First-principles data

4H-silicon carbide (P6_3mc), -3% biaxial strain parallel to (0001) by PBE -> low-frequency dielectric constant 10 [experiment: unstrained SiC (4H, P63mc): static permittivity 9.7 (300 K)]
hexagonal GaInY2O6 (P-6m2), under 16 GPa by PBEsol -> a 3.495 Å, cell parameter along the c axis 11.44 Å, density ρ 6.289 g/cc, average nearest-neighbor distance ⟨d_NN⟩ 2.004 Å, shortest Y–neighbor distance in the first coordination shell 2.212 Å, maximum first-shell bond length around yttrium 2.228 Å
orthorhombic MoWSn2S8 (Pmm2), ε_[100] = +3%, uniaxial by PBE+D3(BJ) -> a 3.468 Å, b 10.57 Å, cell parameter along the c axis 6.521 Å, density ρ 5.373 g/cc, average nearest-neighbor distance ⟨d_NN⟩ 2.436 Å, shortest Mo–neighbor distance in the first coordination shell 2.349 Å
bcc niobium by PBEsol -> volume per atom 17 Å³ per atom [experiment: volume 17.98 Å³/atom (diffraction)]
tetragonal zinc thiogallate (ZnGa2S4) (I-4), same cell size and shape as ZnGa2Se4 by LDA -> electron effective mass m* 0.19 m_e
hexagonal AlInS3 (P6_3/mmc) by PBEsol -> electron effective mass m* 0.13 m_e
monoclinic Ge2SSe (P2_1/m), +1.2% biaxial strain parallel to (001) by LDA -> volume per atom 21 Å³ per atom
spinel cadmium indate by HSEsol -> theoretical band-gap energy 2.2 eV
tetragonal BTO (P4mm), -1.5% biaxial strain parallel to (100) by PBEsol -> electron effective mass m* 0.58 m_e [experiment: BaTiO3 (P4mm): electron mass 6.5 m_e (n-type)]
hafnium diselenide (HfSe2), two-dimensional (2D) nanosheet, ε_yy = +2.4%, other strain components zero, y in-plane and ⊥ shortest lattice vector by PBEsol -> conduction band minimum below the vacuum level 5.0 eV
orthorhombic antimony(V) oxide (Sb2O5) (Cmmm) by r2SCAN -> density of states at the Fermi level 0.022 states/eV per atom
MoNbCN (P4/mmm) by PBE -> D(E) averaged from about 0.2 eV below to about 0.2 eV above E_F 0.659 states/eV per atom, average electron speed at the Fermi level 5.087 10⁵ m/s
orthorhombic Ti3NbO8 (C222), +1% biaxial strain parallel to (001) by PBEsol -> magnetic moment 0.0 Bohr magnetons per atom
CoPd3Ni2 (Fd-3m) by PBE -> magnetic moment 0.6 Bohr magnetons per atom
hexagonal KAs4O6I (P6/mmm), +1.5% biaxial strain parallel to (0001) by HSE06@PBE -> theoretical band-gap energy 3.1 eV
HfO2 (Pca21), -2% biaxial strain in the (001) plane by PBEsol -> half-trace of the in-plane stress tensor (compression negative) -10.61 GPa